First-principles data

WMo2 (I4/mmm) was studied in r2SCAN, where its a-axis lattice constant equals 3.160 Å, its cell length c equals 9.481 Å, its mass per unit volume equals 13.18 g/cm3, its average distance from each atom to its closest neighbor equals 2.737 Å and its shortest interatomic contact equals 2.736 Å.
Within PBEsol, Zn_Al in Cu3Al (Pmmn) (dopant: Zn, 25%) is found to have a density of electronic states g(E) within roughly 0.4 eV on either side of the Fermi level of 0.315 states/eV per atom.
NiCO3 (R-3c) was studied in PBEsol (remark: doubtful), where its theoretical largest energy gap near the Fermi level equals 1.466 eV and its theoretical gap between the highest occupied and lowest unoccupied levels equals 1.466 eV.
Within PBEsol, Hg_Al in LiAl (R-3m) (biaxial ε_∥ = +2% on (111), doping level 1/16) is found to have an a-axis lattice constant of 4.558 Å, a cell length c of 10.97 Å, a doped-site bond distance d_avg, averaged over the 8 nearest neighbours of 2.757 Å and a relative change in volume per atom of 0.378 %.
a (11-20)-oriented ordered Sc0.5Al0.5N surface (P3m1) (film thickness 10.0 Å) was studied in HSE06, where its ionization potential equals 4.95 eV.
The (100) surface of Ga5PAs2Sb2 (Imm2) (4.2 Å film) was studied in BLYP (remark: doubtful: it includes the strain energy of another functional's geometry), where its γ_surf equals 0.27 J/m^2.
Experimentally, AlF3 (R-3c) has a volume of 10.92 Å³/atom (diffraction). Within PET-MAD-S 1.6 (machine-learned potential), AlF3 (R-3m) is found to have a mean atomic volume of 11.7 A^3/atom.
SnCSi6 (P-42m) was studied in PBE, where its density of electronic states g(E) within roughly 0.4 eV on either side of the Fermi level equals 0.195 states/eV per atom.
Cu2InAlO4 (P-3m1) was studied in LDA, where its theoretical largest energy gap near the Fermi level equals 0.575 eV and its theoretical gap between the highest occupied and lowest unoccupied levels equals 0.575 eV.
Within PET-MAD-S 1.6 (machine-learned potential), Mo3Al (Immm) is found to have a minimum optical phonon frequency ω_min at the Γ point (imaginary modes negative) of 178.7 cm-1.
The (11-20) surface of AlBN2 (R3m) (8.6 Å film) was studied in rSCAN, where its CBM depth below vacuum equals 2.34 eV.
CdAl2HfO6 (P-3m1) was studied in PBE, where its a-axis lattice constant equals 3.405 Å and its cell length c equals 11.45 Å.
Ga_Al^{×} in AlGa2As3 (I-4m2) (supercell size: 54 atoms, reference: pure elements) was studied in PBE, where its formation energy E_f equals 0.28 eV.
Measurements on bulk SiC (3C, F-43m) find a smallest direct gap of 6.0 eV (298 K). a (110)-oriented zinc-blende SiC surface (hydrogen-terminated film, 6.2 Å thick) was studied in HSE06@PBE, where its theoretical direct gap E_g,dir equals 3.449 eV.
Experimentally, WS2 (R3m) has an electron affinity of 3.62 eV (film, 1 layer, inverse photoemission with UPS). Within rSCAN, a sheet of WS2 (P63/mmc) (3-layer slab) is found to have a CBM depth below vacuum of 4.13 eV.
In experiments on ScAlO3 (perovskite, Pnma), the shear modulus is 140 GPa (isotropic aggregate value). Within SevenNet-0 (machine-learned potential), ScAlO3 (R3c) is found to have a modulus of rigidity (Hill average) of 94.51 GPa, a Young's modulus E in the Hill approximation of 242.1 GPa, an elastic stiffness coefficient c11 of 352.6 GPa, an elastic stiffness coefficient c12 of 160.8 GPa, an elastic stiffness coefficient c13 of 106.5 GPa and an elastic stiffness coefficient c33 of 247.5 GPa.
Measurements on bulk BP (F-43m) find a band gap of 2.0 eV (298 K). a (10-10)-oriented wurtzite BP surface (film thickness 8.3 Å) was studied in HSE06@PBE, where its theoretical band gap equals 1.45 eV.
Within PBEsol, Al4SbPAs2 (Pm) is found to have a mass per unit volume of 3.594 g/cm3, an average distance from each atom to its closest neighbor of 2.447 Å, an a-axis lattice constant of 5.735 Å, a lattice parameter b of 4.063 Å, a cell length c of 8.141 Å and a β (conventional cell) of 90.02 deg.
Ga3AlP2As2 (Cm) was studied in r2SCAN (remark: doubtful: it includes the strain energy of another functional's geometry), where its formation enthalpy equals -0.52 eV atom⁻¹.
Within PBEsol, a (10-10)-oriented ordered ZnS0.5Se0.5 surface (P63mc) (film thickness 13.4 Å) is found to have an average distance from each atom to its closest neighbor of 2.311 Å, a vertical distance between the film's topmost and bottommost nuclei of 13.06 Å and a shortest interatomic contact of 2.239 Å.
A sheet of ReAg2Cl6 (R-3) (2-layer slab) was studied in SCAN, where its CBM depth below vacuum equals 5.23 eV.
L12 Pt3In was studied in optB88-vdW, where its density of electronic states g(E) within roughly 0.4 eV on either side of the Fermi level equals 0.660 states/eV per atom.
Within vdW-DF-cx, a (110)-oriented ordered TiGa0.5Al0.5 surface (Pmmm) (film thickness 9.3 Å) (remark: doubtful: it includes the strain energy of another functional's geometry) is found to have a γ_surf of 1.99 J/m^2.
Within PBEsol, a (110)-oriented B2 CoGa surface (film thickness 12.2 Å) is found to have a vacuum work function of 4.93 eV.
The (001) surface plane of karrooite (MgTi2O5) (Cmcm) (film thickness 10.1 Å) was studied in PET-OMAD-S (machine-learned potential), where its γ_surf equals 1.27 J/m^2.
a (11-20)-oriented Si3C surface (R3m) (film thickness 16.5 Å) was studied in PBEsol, where its average distance from each atom to its closest neighbor equals 2.002 Å, its vertical distance between the film's topmost and bottommost nuclei equals 16.56 Å and its shortest interatomic contact equals 1.821 Å.
Experiment gives ZrO2 (P21/c) a formation enthalpy of -1101 kJ/mol (monoclinic). Within PBEsol, monoclinic ZrO2 (remark: doubtful: it includes the strain energy of another functional's geometry) is found to have a formation enthalpy of -3.56 eV atom⁻¹.
Ga_C in CO2 (P3121) (substitution level 1/9) was studied in SevenNet-l3i5 (machine-learned potential), where its substitution energy equals -2.40 eV.
Al_Ge (site 6 of 9) in ordered Ge0.75Si0.25 (P3m1) (substitution level 1/27) was studied in LDA (remark: doubtful: it includes the strain energy of another functional's geometry), where its substitution energy equals 0.41 eV.
H_i^{×} in YAl3O6 (R3) (supercell size: 40 atoms, reference: pure elements) was studied in SevenNet-0 (machine-learned potential), where its formation energy E_f equals 2.65 eV.
Zr_Ti in CuTi2S4 (I41/amd) (substitution level 1/8) was studied in PBE (remark: doubtful: it includes the strain energy of another functional's geometry), where its substitution energy equals -0.51 eV.
a (010)-oriented AlCu surface (P21/m) (film thickness 4.1 Å) was studied in PBEsol, where its average distance from each atom to its closest neighbor equals 2.433 Å, its vertical distance between the film's topmost and bottommost nuclei equals 2.858 Å and its shortest interatomic contact equals 2.379 Å.